Computed values

## tetragonal neodymium osmium silicide (NdOsSi) (space group P4/nmm)
r²SCAN+rVV10 results
formation energy per atom: -0.68 eV/atom

## tetragonal barium silver tin telluride (Ba8Ag2SnTe5) (space group I4/mmm), neutral V_Ag defect
r²SCAN+rVV10 results
total magnetic moment difference (cell with one vacancy minus perfect cell): 0.89 μB

## 6R-TaS2 (space group R3m), scheme: MBD-FI, parts: layers
HSE06+MBD-FI (on r²SCAN+rVV10's structures) results
HSE06+MBD-FI exfoliation energy: 21.2 meV Å⁻²

## cubic Th4CN3(100) surface (space group Pm-3m)
RPBE results
energy of hydrogen adsorption with the revised Perdew–Burke–Ernzerhof (RPBE) functional: -0.30 eV

## orthorhombic intermetallic Pd5Cu2Ga(201) surface (space group Pbam), slab: large
RPBE results
energy of hydrogen adsorption with the revised Perdew–Burke–Ernzerhof (RPBE) functional: -0.33 eV
energy of sulfur adsorption with the revised Perdew–Burke–Ernzerhof (RPBE) functional: -0.98 eV
difference in energy of adsorption (H minus S) at the GGA-RPBE level: 0.66 eV

## CsTa14Nb4W16S4 (space group P4/mmm)
r2SCAN meta-GGA results
atomic volume: 18.0 Å³/atom

## orthorhombic Ir2SnAs4Te (space group Pnnm)
r2SCAN meta-GGA results
atomic volume: 21.6 Å³/atom

## monoclinic Ba7Hf4O13(O2)2 (space group P2_1/c)
HSE06 hybrid DFT results
calculated lowest direct bandgap: 4.52 eV

## monoclinic ordered W0.4Mo0.6O3 (space group P2_1), NM calculation
r²SCAN+U+rVV10 results
atomic volume: 13.3 Å³/atom

## monoclinic Li4ZnGe2Te3S4 (space group C2)
HSE06 hybrid DFT results
calculated lowest direct bandgap: 2.30 eV
calculated band gap including spin-orbit coupling: 2.10 eV

## hexagonal platinum monoboride (PtB) (space group P6_3/mmc)
r2SCAN meta-GGA results
atomic volume: 11.0 Å³/atom
measured: volume 9.91 Å³/atom (diffraction)

## tetragonal scandium palladium silicide (ScPd5Si) (space group P4/mmm), (112) face
RPBE results
adsorption energy of intact CO2 (RPBE): -0.24 eV

## hexagonal CsBa11Th4Au24Zn8 (space group P6/mmm), compare: mixture
RPBE results
V0 (RPBE): 28.92 Å³/atom
RPBE formation energy: -0.645 eV/atom

## tetragonal intermetallic CsPt3Ga4(001) surface (space group P4/mmm)
r2SCAN meta-GGA results
WF: 1.52 eV

## rhombohedral Na3CrGe12Te16 (space group R3m)
r2SCAN meta-GGA results
calculated band gap Eg: 0.00 eV

## orthorhombic manganese iron silicide (Mn2Fe7Si3) (space group Cmcm), (001) face
r2SCAN meta-GGA results
specific surface energy: 1.91 J/m^2

## orthorhombic Mg3Zn12GeF32(010) surface (space group Cmmm)
r²SCAN+rVV10 results
specific surface energy: 0.69 J/m^2

## hexagonal zinc tungsten nitride (ZnWN2) (space group P6_3/mmc), (0001) face
r2SCAN meta-GGA results
specific surface energy: 1.60 J/m^2

## orthorhombic intermetallic YCu6Al6(001) surface (space group Immm)
r2SCAN meta-GGA results
remark: on the Al side of (001), nearest to Al and Cu
Ea(NH3* dissociation, r2SCAN): 1.11 eV
transition-state (TS) energy for NH3 splitting at the r2SCAN level: -0.12 eV
NH3 dissociated-state energy with the fragments next to each other (r2SCAN meta-GGA): -0.97 eV

## rhombohedral gold titanium nitride (Au4Ti11N8) (space group R-3m), (0001) face
r2SCAN meta-GGA results
WF: 4.23 eV

## monoclinic magnesium diarsenate (Mg2As2O7) (space group P2_1/c)
r2SCAN meta-GGA results
mass per unit volume: 3.88 g/cm³
cohesive energy: 4.69 eV/atom
measured: Mg2As2O7 (thortveitite type, C2/m): density 4.004 g/cm³ (X-ray density)

## rhombohedral ordered Hf0.75Zr0.25S2 (space group R-3m)
r²SCAN+rVV10 results
mass per unit volume: 5.35 g/cm³
energy above the lowest-energy combination of other phases: 10 meV per atom
cohesive energy: 6.01 eV/atom

## In2AlN3 (space group Cmc21), (110) surface
r2SCAN meta-GGA results
specific surface energy: 1.77 J/m^2

## hexagonal yttrium niobium nitride (YNbN2) (space group P6_3/mmc), neutral V_N defect, N-rich conditions
r2SCAN meta-GGA results
ΔEf: 4.26 eV

## Ag3PaO4 (space group C2/m)
HSE06 hybrid DFT results
calculated lowest direct bandgap: 1.89 eV

## brownmillerite barium indium oxide
r²SCAN+U results
formation energy per atom: -2.40 eV/atom

## monoclinic Y2O2(O2) (space group C2/m)
r2SCAN meta-GGA results
calculated band gap Eg: 4.35 eV

## CsC4 (space group Pmma)
r²SCAN+rVV10 results
mass per unit volume: 4.64 g/cm³
energy above the lowest-energy combination of other phases: 103 meV per atom
cohesive energy: 6.30 eV/atom
electronic DOS g(EF): 0.17 per eV per atom

## cubic intermetallic YNi4Sn(331) surface (space group F-43m), NM calculation
r2SCAN meta-GGA results
specific surface energy: 1.65 J/m^2

## cubic bismuth silicon oxide (Bi12SiO20) (space group I23), Cl_i defect
the study of a defect (r²SCAN, against HSE06's band edges) results
ΔEf of the defect at midgap under optimal growth conditions for its formation: 2.58 eV
formation energy of interstitial Cl at mid-gap, referenced to elemental Cl: 0.93 eV

## tetragonal intermetallic Pt8Ga (space group I4/mmm)
r2SCAN meta-GGA results
mass per unit volume: 19.90 g/cm³
cohesive energy: 5.57 eV/atom
electronic DOS g(EF): 1.002 per eV per atom

## triclinic PbHg6Cd11Se6S12 (space group P1)
r²SCAN+rVV10 results
mass per unit volume: 6.07 g/cm³
energy above the lowest-energy combination of other phases: 50 meV per atom
cohesive energy: 2.64 eV/atom